{"formula": "TaNi2Pd", "sg": "Pmmn", "xc": "r2SCAN", "lattice parameter a [Å]": 4.351, "unit cell dimension b [Å]": 5.307, "lattice parameter c [Å]": 4.559, "density [g/cm^3]": 12.77, "⟨d_NN⟩ [Å]": 2.587, "avg. distance from Ni to its 12 NNs [Å]": 2.645}
{"formula": "CrMoCN", "sg": "P-3m1", "xc": "PBEsol", "lattice parameter a [Å]": 2.762, "lattice parameter c [Å]": 10.87, "density [g/cm^3]": 8.043, "⟨d_NN⟩ [Å]": 2.060, "avg. distance from Cr to its 6 NNs [Å]": 2.025}
{"formula": "CdTeSe₂", "sg": "C2/m", "xc": "r2SCAN", "lattice parameter a [Å]": 7.564, "unit cell dimension b [Å]": 3.997, "lattice parameter c [Å]": 7.924, "density [g/cm^3]": 6.222, "⟨d_NN⟩ [Å]": 2.708, "β (conventional cell) [degrees]": 117.6}
{"formula": "LiSeAsS", "sg": "Pm", "xc": "PBEsol", "lattice parameter a [Å]": 3.819, "unit cell dimension b [Å]": 3.729, "lattice parameter c [Å]": 5.547, "density [g/cm^3]": 4.060, "⟨d_NN⟩ [Å]": 2.398, "β (conventional cell) [degrees]": 93.13}
{"formula": "MgAu2Ga", "sg": "P63/mmc", "xc": "r2SCAN", "lattice parameter a [Å]": 4.378, "lattice parameter c [Å]": 8.699, "density [g/cm^3]": 11.22, "⟨d_NN⟩ [Å]": 2.706, "avg. distance from Ga to its 6 NNs [Å]": 2.647, "expt.": "a = 4.402, c = 8.54 Å (297 K, diffraction)"}
{"formula": "KO", "sg": "Cmce", "xc": "r2SCAN", "lattice parameter a [Å]": 6.707, "unit cell dimension b [Å]": 6.968, "lattice parameter c [Å]": 6.456, "density [g/cm^3]": 2.426, "⟨d_NN⟩ [Å]": 2.094, "avg. distance from K to its 6 NNs [Å]": 2.691, "expt.": "a = 6.736, b = 7.001, c = 6.479 Å (diffraction, on the paper's own axes), density = 2.4 g/cm³"}
{"formula": "CsCl-type YMg", "xc": "r2SCAN", "lattice parameter a [Å]": 3.815, "density [g/cm^3]": 3.386, "⟨d_NN⟩ [Å]": 3.304, "avg. distance from Y to its 8 NNs [Å]": 3.304, "expt.": "a = 3.796 Å (experiment quoted from Pearson's Handbook)"}
{"formula": "GeSb₂Se₄", "case": "free-standing 2D crystal, 2L, parallel, top-layer Se over bottom-layer Ge", "xc": "r²SCAN+rVV10", "lattice parameter a [Å]": 3.972, "⟨d_NN⟩ [Å]": 2.764, "out-of-plane distance between the outermost atoms [Å]": 24.00, "vertical separation of the two layer centers [Å]": 13.54}